rhombohedral Sc2S2Se (space group R-3m) by optB88-vdW -> volume 22.4 Å³/atom
trigonal Ga2In2PSb3 (space group P3m1), at 4 GPa by PBEsol -> volume 27.3 Å³/atom
tetragonal CdPbS2 (space group P4/mmm) by HSE06 -> calculated band gap 0.00 eV
downeyite (SeO2) by rev-vdW-DF2 -> volume 14.7 Å³/atom [experiment: volume 14.75 Å³/atom (286 K, diffraction)]
L12 Fe3Ge, +3% biaxial strain in the (001) plane by vdW-DF2 -> magnetic moment 1.73 μB/atom [experiment: unstrained Fe3Ge (cubic L1_2 (ε1), Pm-3m): saturation moment per atom 1.65 μB (0 K)]
tetragonal HfOSe (space group P4/nmm), -1.5% biaxial strain in the (110) plane by HSE06 -> calculated smallest direct gap 1.495 eV, energy relative to the unstrained cell 6.728 meV/atom, mean in-plane stress, positive in tension -5.022 GPa
triclinic AlInCu2S2Se2 (space group P1) by HSE06 -> electron effective mass 0.18 m_e
CaNi2Sb2 (space group I4/mmm) by r2SCAN -> volume 20.2 Å³/atom